DFT results

When Ba₂CdTe₂F₂ (P4̄m2, no. 115) is calculated with r2SCAN+rVV10, the mean atomic volume is 28 Å³ per atom.
We ran DFT-r2SCAN on Bi2Ga2Al2O9 (Pbam) and found that its mean atomic volume is 13 Å³ per atom.
When DyHI2 (R3m) is calculated with r2SCAN+rVV10, the mean atomic volume is 26 Å³ per atom.
When K₂NaLiS₂ (potassium sodium lithium sulfide) (Ibam, no. 72) is calculated with DFT-r2SCAN, the mean atomic volume is 24 Å³ per atom.
When KGaH₄ (potassium gallium hydride) (Pnma, no. 62) is calculated with DFT-r2SCAN, the mean atomic volume is 15 Å³ per atom. In experiments on it, the volume is 15.26 Å³/atom (diffraction).
When Tl₂Pm₂US₆ (thallium promethium uranium sulfide) (C2/m, no. 12) is calculated with r2SCAN+rVV10, the mean atomic volume is 29 Å³ per atom.
We ran DFT-r2SCAN on Cs₂NaCoH₆ (cesium sodium cobalt hydride) (P3̄m1, no. 164) and found that its mean atomic volume is 18 Å³ per atom.
We ran DFT-r2SCAN on the Pr-Co-Al compound Pr₂Co₂Al (C2/c, no. 15) and found that its mean atomic volume is 21 Å³ per atom. In experiments on it, the volume is 20.27 Å³/atom (diffraction).
We ran r2SCAN+rVV10 on MgPo₂ (Pa3̄, no. 205) and found that its mean atomic volume is 32 Å³ per atom.
We ran DFT-r2SCAN on Fe₄AlGe (iron aluminum germanide) (Pmc2₁, no. 26) and found that its mean atomic volume is 12 Å³ per atom.
When UTiF6 (Immm) is calculated with r2SCAN+U, the mean atomic volume is 20 Å³ per atom.
We ran DFT-r2SCAN on La2ScSi2 (Immm) and found that its mean atomic volume is 26 Å³ per atom.